Computed values

With r²SCAN, we obtain for Sn in Ia-3 a volume per atom of 32.2 Å^3/atom. In the lab, Sn (I41/amd) shows a volume of 27.05 Å³/atom (diffraction).
Calculations on AlIn3Sb4 in Pm-3m with GGA-PBE (remark: doubtful) yield a N(E) within ~0.4 eV of E<sub>F</sub> of 0.554 states/eV per atom.
Calculations on Ga<sub>4</sub>N<sub>3</sub>As in Cm, no. 8 with LAK yield a N(E) within ~0.4 eV of E<sub>F</sub> of 0.049 states/eV per atom.
With GGA-PBEsol, we obtain for the (110) PbCl<sub>2</sub> surface in Fm-3m, no. 225 (thickness t = 4.9 Å) a surface energy σ of 0.12 J/m².
With HSE06@PBE, we obtain for the (110) chalcopyrite-type ZnSiP<sub>2</sub> surface (thickness t = 17.2 Å) an electron affinity of 4.40 eV.
Calculations on the (0001) Te-I surface (thickness t = 10.0 Å) with GGA-PBE yield a surface energy σ of 0.34 J/m².
Calculations on ordered Mg<sub>0.25</sub>Hg<sub>0.75</sub>O in P3m1, no. 156 with LDA yield a calculated E<sub>gap</sub> of 0.00 eV.
Calculations on C at the N position (C<sub>N</sub>) in rock-salt ZrN in Fm-3m, no. 225 (C doping level: 12.5%) with LDA yield a N(E) within ~0.4 eV of E<sub>F</sub> of 0.315 states/eV per atom.